Simulation summary

compound; symmetry; method; remark; formation energy per atom [eV atom⁻¹]; lab value
K2CrO4; Pnma, #62; vdW-DF3-opt2; -; -2.19; formation enthalpy -1404 kJ/mol (298 K)
AuI; P42/ncm; GGA-PBEsol; -; 0.01; formation enthalpy 0.8 kJ/mol (298 K)
CdCl2; R-3m, #166; BEEF-vdW, with its ensemble's spread; -; -1.24; formation enthalpy -93.6 kcal/mol (CdCl2 type, 298 K)
Tl3CuNb2Se12; P2_1/c, #14; HSE; it relaxed far from the starting structure; -0.54; -
Pd3P2S8; P-3m1, #164; HSE; -; -0.44; -
cubic Mg2Si; -; r2SCAN+rVV10; -; -0.20; formation enthalpy -67 kJ/mol, or -0.23 eV/atom
CaZn2; Imma, #74; rVV10; -; -0.34; formation enthalpy -22.5 kcal/mol (298 K)
reedmergnerite (NaSi3BO8); -; vdW-DF-cx; -; -2.71; -
Zn4Si2O7(OH)2·H2O; Imm2, #44; BEEF-vdW; -; -1.72; formation enthalpy -2.003 eV/atom (298.15 K, melt solution calorimetry)
calcite CaCO3; -; LAK; -; -2.46; formation enthalpy -1206.9 kJ/mol (limestone (calcite), 298.15 K)
tetragonal Mn2B; I4/mcm, #140; MS2; -; -0.38; formation enthalpy -91.6 kJ/mol (tetragonal, 298 K)
CsCuZrS3; Cmcm; GGA-PBE; -; -1.29; -
Zr5Pb3; P6_3/mcm, #193; r2SCAN-L; -; -0.27; formation enthalpy -404 kJ/mol (give or take 0.032, by direct synthesis calorimetry)
Heusler Ru2MnGa; Fm-3m; rev-vdW-DF2; -; -0.23; -
monoclinic WO2; P21/c; PBE+D3; -; -1.92; formation enthalpy -589.9 kJ/mol (298 K)
AlB2-type TaB2; P6/mmm; PBE0; -; -0.72; formation enthalpy -52 kcal/mol (hexagonal)
β-Ge3N4; P63/m; rVV10; -; -0.01; Ge3N4 (phase not stated): formation enthalpy -15.7 kcal/mol (298 K)
cubic Si3N4; -; HSE; -; -1.05; formation enthalpy -776 kJ/mol (powder, oxide melt drop solution calorimetry)
Ca2Mg5Si8O22(OH)2; C2/m; PBE+D3; -; -2.81; formation enthalpy -12306 kJ/mol (tremolite, 298 K, assessed for consistency with phase equilibria)
rutile MgF2; P42/mnm; MS2; -; -3.54; formation enthalpy -1124.2 kJ/mol, or -3.884 eV/atom (sellaite, 298 K)
rock-salt ZrN; -; HSE; -; -1.85; formation enthalpy -364.91 kJ/mol, or -1.891 eV/atom (298 K)
YNi2B2C; I4/mmm, #139; r2SCANh; -; -0.55; -
PtTe; R-3m; DFT-LDA; -; -0.34; -
SiS2-type BeCl2; -; GGA-PBEsol; -; -1.48; formation enthalpy -1.696 eV/atom (orthorhombic, 298 K)